Crystal	Symmetry	Case	lab value	Method	Volume [Å³/atom]
PtNiB2	Pmn21	-	-	DFT-PBEsol	10
Si4GeSn3	Amm2	-	-	DFT-HSE06	25
CdHgZn$_{2}$Se$_{4}$	I$\bar{4}$	-	-	DFT-PBEsol	25
Ti$_{2}$W$_{2}$N$_{3}$	I4/mmm	-	-	HSEsol	10
ScNbO$_{4}$	P2$_{1}$/c	-	-	DFT-HSE06	12
SnSb$_{2}$S$_{2}$Te$_{2}$	R3m	-	-	rVV10	30
Pd2In3	P-3m1	-	-	optB86b-vdW	20
LiO	P$\bar{6}$m2	-	LiO (P63/mmc): volume = 8.37 Å³/atom (diffraction)	MACE-MPA-0+D3(BJ) (machine-learned potential)	8
FeRu3Ga12	Amm2	+1.2% biaxial strain in the (001) plane	-	DFT-r2SCAN	17
LaCuS2	P3m1	at 3 GPa	LaCuS2 (P21/c) at ambient pressure: volume = 20.70 Å³/atom (diffraction)	r2SCAN+D3(BJ)	21
HgZn$_{2}$Te$_{3}$	C222$_{1}$	-	-	PET-OMat-S (machine-learned potential)	32
Sr$_{2}$YLaIr	P4/mmm	-	-	DFT-r2SCAN	39